Calculated properties

formula  space group  system  method  remark  result  expt.
diamond (C)  -  -  LDA  without LO-TO splitting  highest phonon wavenumber at q = 0 (without LO–TO splitting) 1322 1/cm  highest zone-centre phonon = 1332 cm⁻¹ (diamond, single crystal, T2g, Raman)
TaRhCo2  P4/mmm  -  SevenNet-0 (machine-learned potential)  -  wavenumber of the lowest-lying optical phonon at the Brillouin zone centre (negative if imaginary) 61.08 1/cm  -
Br2Cl3F3  Cm, monoclinic  +0.75% biaxial strain in the (001) plane  LDA  doubtful: it relaxed to a cell whose proportions differ from the given one's by over 8%  cell volume per atom 19.8 Å³/atom  -
SbSI  Pnma, orthorhombic  started as Pnma  PBE+D3(BJ)  -  lattice parameter a 8.434 Å; b 4.056 Å; lattice constant c 10.10 Å; crystallographic density Dx 5.394 g/cm^3; ⟨dNN⟩ 2.711 Å; shortest distance between antimony and a neighbouring atom 2.507 Å  a = 8.533, b = 4.104, c = 10.142 Å (powder, 300 K, synchrotron XRD, on the paper's own axes), density = 5.33 g/cm³ (308 K, X-ray)
LuCoMnO4  R3m, rhombohedral  -4.5% biaxial strain in the (0001) plane  PBE  doubtful  E_strained − E_unstrained 39.99 meV per atom  -
Sn2AsI  Pmc21, orthorhombic  -2.4% uniaxial strain along [001]  rev-vdW-DF2  -  longest As–X distance (X = first-shell neighbor) 2.787 Å; strain averaged over the two transverse directions 0.506 %  -
HfZr3S8  C2/m, monoclinic  -  PBE  -  cell volume per atom 20.4 Å³/atom  -
Pt2BeGa  Fm-3m, cubic  -  PBEsol  -  cell volume per atom 13.1 Å³/atom  -
Au3Ag3Sn2  Pmm2, orthorhombic  at 10 GPa  PBEsol  -  cell volume per atom 17.4 Å³/atom  -
ReSTe  P63mc, hexagonal  -  LDA  -  formation energy per atom -0.16 eV/atom  -
PdCu5  C2/m, monoclinic  +1.6% biaxial strain in the (010) plane  PBE  -  longest Pd–X distance (X = first-shell neighbor) 2.687 Å; out-of-plane strain normal to (010) -1.417 %  -
Ti4ZnSnN2  P-6m2, hexagonal  -1% biaxial strain in the (0001) plane  LDA  -  density of electronic states g(E) within roughly 0.2 eV on either side of the Fermi level 0.544 states/eV per atom; E_strained − E_unstrained 2.918 meV per atom; direction-averaged in-plane stress σip (positive for tension) -3.003 GPa  -
ZnCd3Se4  P-43m, cubic  -  HSE06  -  calculated E_gap 1.62 eV  -
Pt2Ir2GeSi3  Pm  -  PBEsol  -  cell volume per atom 15.0 Å³/atom  -
TiWO4  I-4m2, tetragonal  -  r²SCAN  -  cell volume per atom 10.9 Å³/atom  -
AsSbSeTe2  Cm  -  rev-vdW-DF2  doubtful: the gap is so narrow that the bands may be crossed or inverted  calculated smallest direct gap 0.142 eV  -